Q: What does r2SCAN+D3(BJ) give for ordered GaTe0.75Se0.25 (P3m1, trigonal) (+2% [0001] uniaxial strain) (remark: doubtful)?
A: The average electron effective mass is 0.17 m_0.

Task: estimate the PET-OMat-S (machine-learned potential) result for InBNP (P3m1, trigonal) (under 8 GPa) (remark: without LO-TO splitting).
Answer: highest optical phonon frequency at Γ 971 1/cm

Task: estimate the DFT-PBEsol result for K3TaNb2O9 (Cmmm, orthorhombic) (-0.5% [010] uniaxial strain) (remark: doubtful).
Answer: directionally averaged hole effective mass (harmonic mean) 1.442 m_0

Task: estimate the SevenNet-l3i5 (machine-learned potential) result for ordered Mg0.5Cd0.5S0.5Se0.5 (P3m1, trigonal) (-0.8% (10-10) biaxial strain).
Answer: volume 26.3 Å^3/atom

Task: estimate the MACE-MPA-0 (machine-learned potential) result for Tl2CO3 (P63/mcm, hexagonal).
Answer: volume 17.7 Å^3/atom

Task: estimate the DFT-PBE result for ordered Na0.75Li0.25Br0.25Cl0.75 (Ima2, orthorhombic).
Answer: energy relative to the R3m ordering 0.771 meV atom⁻¹

Q: What does DFT-PBEsol give for rock-salt LaAs (Fm-3m) (at 2 GPa) (remark: doubtful)?
A: The density of states within about 0.2 eV of the Fermi energy is 0.126 states/eV per atom.

Q: What does DFT-r2SCAN give for NiSi2 (Fm-3m, cubic)?
A: The density of states within about 0.2 eV of the Fermi energy is 0.273 states/eV per atom and the mean Fermi speed is 6.666 10⁵ m/s.

Task: estimate the MS2 result for Li2TaAsO6 (P4/m, tetragonal) (at the lattice parameters of Li2TaNbO6) (remark: doubtful).
Answer: directionally averaged hole effective mass (harmonic mean) 1.854 m_0

Q: What does optB88-vdW give for Y2Ge2Te5 (P3m1, trigonal) (43% unlike-species pairs, P3m1 ordering) (remark: doubtful: it includes the strain energy of another functional's geometry)?
A: The energy measured from that of the P-3m1 ordering with an unlike-pair fraction of 29% is 11.65 meV atom⁻¹.

Task: estimate the DFT-PBEsol result for Ni3Cd3Se4 (Pm, monoclinic).
Answer: calculated bandgap energy 0.00 eV

Q: What does DFT-PBEsol give for ScPb2TaO6 (Amm2, orthorhombic) (+0.5% [001] uniaxial strain)?
A: The E_strain is 0.148 meV atom⁻¹ and the applied uniaxial stress (σ > 0 for tension) is 0.687 GPa.

Task: estimate the DFT-PBE result for SnSi3C4 (P-43m) (-1% biaxial strain in the (111) plane).
Answer: calculated smallest direct gap 1.762 eV

Task: estimate the DFT-PBEsol result for tetragonal HfO2 (-1% [001] uniaxial strain) (remark: without LO-TO splitting).
Answer: highest optical phonon frequency at Γ 676 1/cm
In the lab, unstrained HfO2 (P21/c) shows a highest zone-centre phonon of 773 cm⁻¹ (Raman scattering).

Task: estimate the GLLB-SC result for SnGe2N4 (R3m, rhombohedral) (under +3.6% shear between [1-100] and [11-20]).
Answer: calculated bandgap energy 1.84 eV

Q: What does rSCAN give for SrAl2HfO6 (P4/mmm, tetragonal)?
A: The calculated smallest direct gap is 3.209 eV.

Task: estimate the vdW-DF result for YNbO4 (P-4m2) (at 15 GPa).
Answer: directionally averaged hole effective mass (harmonic mean) 1.299 m_0

Task: estimate the DFT-PBE result for MgZnO2 (P-4m2) (+1.5% shear strain between [100] and [001]).
Answer: E_strain 0.605 meV atom⁻¹ and σ_shear 1.066 GPa

Q: What does PBE+D3(BJ) give for W2O3S3 (Cmm2, orthorhombic) (-0.5% [010] uniaxial strain)?
A: The distance from tungsten to the furthest atom in its first coordination sphere is 2.350 Å and the mean lateral strain ε_lat is 0.656 %.

Task: estimate the PET-OMat-S (machine-learned potential) result for Cu2GeTe3 (Imm2) (-2% biaxial strain in the (100) plane).
Answer: volume 27.0 Å^3/atom

Q: What does DFT-r2SCAN give for TaSiCSn (P3m1)?
A: The density of states within about 0.4 eV of the Fermi energy is 0.613 states/eV per atom.

Task: estimate the DFT-PBE result for RhCuAl2 (P4/mmm, tetragonal) (remark: without LO-TO splitting).
Answer: highest optical phonon frequency at Γ 353 1/cm

Q: What does MACE-MPA-0 (machine-learned potential) give for ordered Sc0.5In0.5N (R-3m, rhombohedral) (-4.5% strain along [0001], no Poisson relaxation)?
A: The lowest optical-branch frequency at the BZ center (negative for an imaginary mode) is 125.8 1/cm.

Q: What does DFT-PBEsol give for LiVNbO4 (P4322, tetragonal) (remark: not the ground state)?
A: The magnetization M is 0.42 μB/atom.

Task: estimate the GFN1-xTB (tight binding) result for In3Ga4P7 (R3m) (-3% biaxial strain in the (0001) plane).
Answer: E_strain 19.47 meV atom⁻¹ and direction-averaged in-plane stress σip (positive for tension) -4.533 GPa

Task: estimate the DFT-r2SCAN result for TiNbCo4 (F-43m, cubic) (remark: doubtful).
Answer: maximum local spin moment 1.512 Bohr magnetons

Task: estimate the DFT-PBEsol result for an isolated sheet of MoSe2 (uniaxially strained by +1% along a shortest lattice vector).
Answer: E_vac − E_CBM 3.83 eV

Task: estimate the PET-MAD-S 1.6 (machine-learned potential) result for ZrWC (Ima2).
Answer: volume 13.3 Å^3/atom

Q: What does r2SCAN+D3(BJ) give for α-Bi2SeO5 (Aem2, orthorhombic)?
A: The distance from oxygen to the furthest atom in its first coordination sphere is 2.438 Å.

Q: What does optB88-vdW give for CdCl2 (R-3m)?
A: The bulk modulus B0 is 24 GPa.

Task: estimate the revTPSS result for WMoO5 (I4mm, tetragonal).
Answer: calculated bandgap energy 0.00 eV

Q: What does PBE+D3(BJ) give for ZrS2 (P-3m1, trigonal) (under 3 GPa)?
A: The bulk modulus B0 is 61 GPa.
Experiment gives ZrS2 (P-3m1) a bulk modulus of 32.7 GPa (powder, synchrotron XRD without pressure medium).